Within PBEsol, Sr2HfSnO6 [I4/m, No. 87] (-1.5% (001) biaxial strain) is found to have a theoretical VBM–CBM gap of 4.35 eV.

romarchite (tin(II) oxide) (-1.5% (001) biaxial strain) was studied in PBE+D3(BJ), where its volume equals 17.1 Å^3/atom. In experiments on unstrained SnO (P4/nmm), the volume is 18.13 Å³/atom (296 K, diffraction).

Within Tersoff (force field), 8H-SiC [P63mc] (+2% biaxial strain in the (0001) plane) is found to have a volume of 10.7 Å^3/atom. Experiment gives unstrained SiC (8-layer polytype, P63mc) a volume of 10.34 Å³/atom (diffraction).

Within MACE-MPA-0 (machine-learned potential), GaAlPSb [P3m1, No. 156] (remark: without LO-TO splitting) is found to have an ω_max(Γ) of 417 cm^-1.